We ran hybrid DFT (HSE06) on Gd2Y2O4TeF2 in I4/mmm and found that its total magnetic moment per atom is 0.00 μB/atom.

When double perovskite Ba2ScSbO6 is calculated with DFT (r2SCAN), the total magnetic moment per atom is 0.00 μB/atom.

When CuMgS2 (copper magnesium sulfide) in R3m is calculated with DFT (r2SCAN), the total magnetic moment per atom is 0.00 μB/atom.

When Sr2LaNbN4 (strontium lanthanum niobium nitride) in P-42_1c is calculated with DFT (r2SCAN), the total magnetic moment per atom is 0.00 μB/atom.

When Gd2O2Te in I4/mmm is calculated with DFT (r2SCAN), the total magnetic moment per atom is 0.00 μB/atom.

When CuGaAlF7 (copper gallium aluminum fluoride) in Imma is calculated with r2SCAN+D4, the total magnetic moment per atom is 0.00 μB/atom.

When Tl2Si2O5 in Fm-3 is calculated with DFT (r2SCAN), the total magnetic moment per atom is 0.00 μB/atom.

When Pb10Hf3Sn7O30 (lead hafnium tin oxide) in R3 is calculated with r2SCAN+rVV10, the total magnetic moment per atom is 0.00 μB/atom.

When Co2NiGe6 (cobalt nickel germanide) in P-3m1 is calculated with DFT (r2SCAN), the total magnetic moment per atom is 0.00 μB/atom.

We ran r2SCAN+rVV10 on YAgTe2 (yttrium silver telluride) in P-42_1m and found that its total magnetic moment per atom is 0.00 μB/atom.

When RbAg2I3 (rubidium silver iodide) in Pmn2_1 is calculated with r2SCAN+rVV10, the total magnetic moment per atom is 0.00 μB/atom.

We ran r2SCAN+U+rVV10 on CuTaCOF6 in P2_13 and found that its total magnetic moment per atom is 0.00 μB/atom.

When Sc2CoNi in Fm-3m is calculated with r2SCAN+rVV10, the total magnetic moment per atom is 0.27 μB/atom.

We ran r2SCAN+rVV10 on In4TeSe2 in Pnnm and found that its total magnetic moment per atom is 0.00 μB/atom.

When Li10Au3Zn4GaAl2As10 in C222 is calculated with hybrid DFT (HSE06), the total magnetic moment per atom is 0.00 μB/atom.

Measurements on CdVO3 (Pnma) find a net moment of 0.2 μB/atom (roughly, at 2 K, by SQUID magnetometry, on a polycrystal). When CdVO3 (cadmium vanadium oxide) in Cmcm is calculated with r2SCAN+U (remark: the magnetic order is undecided), the total magnetic moment per atom is 0.20 μB/atom.